DFT results

Q: What does r2SCAN meta-GGA give for MgCd3S4 (space group P-43m)?
A: The energy separation to the next conduction band at the CBM is 1.93 eV, the minimum energy spacing between the highest and second-highest valence bands near the band edge is 0.00 eV, the effective hole mass m_h* along the direction of smallest mass is 1.06 m_0, the hole effective mass in the heaviest direction is 1.06 m_0, the splitting between the spin-up and spin-down valence band maxima is 0.00 eV and the energy separation to the next band at the valence band maximum is 0.00 eV.

Task: estimate the HSE06 hybrid DFT result for YPO4 (space group P21/c).
Answer: theoretical minimum direct energy gap 7.63 eV and bandgap calculated with spin–orbit coupling (SOC) 7.62 eV
Experimentally, YPO4 (I41/amd) has an optical gap of 8.55 eV (powder, 7 K, exciton peak in VUV luminescence excitation spectrum).

Task: estimate the r2SCAN+rVV10 result for the orthorhombic Ba2BiInS5(010) surface (space group #36).
Answer: ionization potential (IP) 5.79 eV

Task: estimate the the study of doping limits (r2SCAN, against HSE06's band edges) result for thortveitite-type In2O7Si2.
Answer: upper limit of the Fermi level under n-type doping, measured down from the CBM -0.70 eV and p-type doping limit relative to the valence band maximum 1.40 eV